How well do first-principles methods describe CsAuSe (Cmcm)?

Volume. Calculations give 38.82 Å³/atom with MACE-MPA-0 (machine-learned potential), 40.32 Å³/atom with BEEF-vdW, 35.75 Å³/atom with rev-vdW-DF2, 35.43 Å³/atom with r2SCAN+D3(BJ), 36.79 Å³/atom with r2SCANh, 35.07 Å³/atom with PET-OMAD-S (machine-learned potential), 32.86 Å³/atom with DFT-LDA, 38.4 Å³/atom with HSE, 39.07 Å³/atom with TPSS, 36.74 Å³/atom with MS2, 36.89 Å³/atom with r²SCAN, 38.16 Å³/atom with LAK, 35.35 Å³/atom with GGA-PBEsol and 39.45 Å³/atom with GGA-PBE. In the lab it is 35.34 Å³/atom (diffraction).